Simulation summary

crystal, symmetry, case, functional, remark, result, experimental value
AgMnInTe3, No. 8, -, DFT-r2SCAN, -, energy of formation -0.43 eV per atom, -
KAu3Se2, No. 164, compare: mixture, LDA against the same mixture, -, energy in LDA above the mixture of its competing phases 64 meV per atom, -
L12 NbZn3, Pm-3m, -, DFT-r2SCAN, -, volume 14.8 Å³ per atom, volume 15.22 Å³/atom (diffraction)
scheelite-type LiBiF4, -, -, DFT-HSE06, -, computed band gap 6.26 eV, -
Ba3RhO5, P4/mmm, -, DFT-r2SCAN, -, volume 16.6 Å³ per atom, -
Rb2Zn2O3, No. 12, -, DFT-r2SCAN, -, volume 16.4 Å³ per atom, -
α-Cs2MoO4, No. 62, -, r2SCANh, -, net moment 0.00 μB per atom, -
W2Co3Be, No. 63, spin-unpolarized, DFT-r2SCAN, -, bulk modulus 296 GPa, -
VOBr2, No. 44, -, r2SCAN+U, the magnetic order is undecided, largest atomic moment 0.76 μB; magnetisation 0.13 T; lead of parallel spins over the best other order 0.0 meV per magnetic atom, -
Cs2AuBi, No. 51, -, DFT-HSE06, -, computed band gap 0.54 eV, -
pyrophanite (MnTiO3), No. 148, -, r2SCAN+U, -, density 4.59 g/cm³, "density 4.605 g/cm³ (pyrophanite, X-ray density)"
UCoGa, No. 189, -, DFT-PBE, -, largest atomic moment 1.32 μB; magnetisation 0.30 T; size of the spin polarisation at Fermi level 52 %; lead of parallel spins over the best other order 13 meV per magnetic atom, "saturation moment per atom 0.1867 μB (1.8 K, spontaneous magnetisation along c)"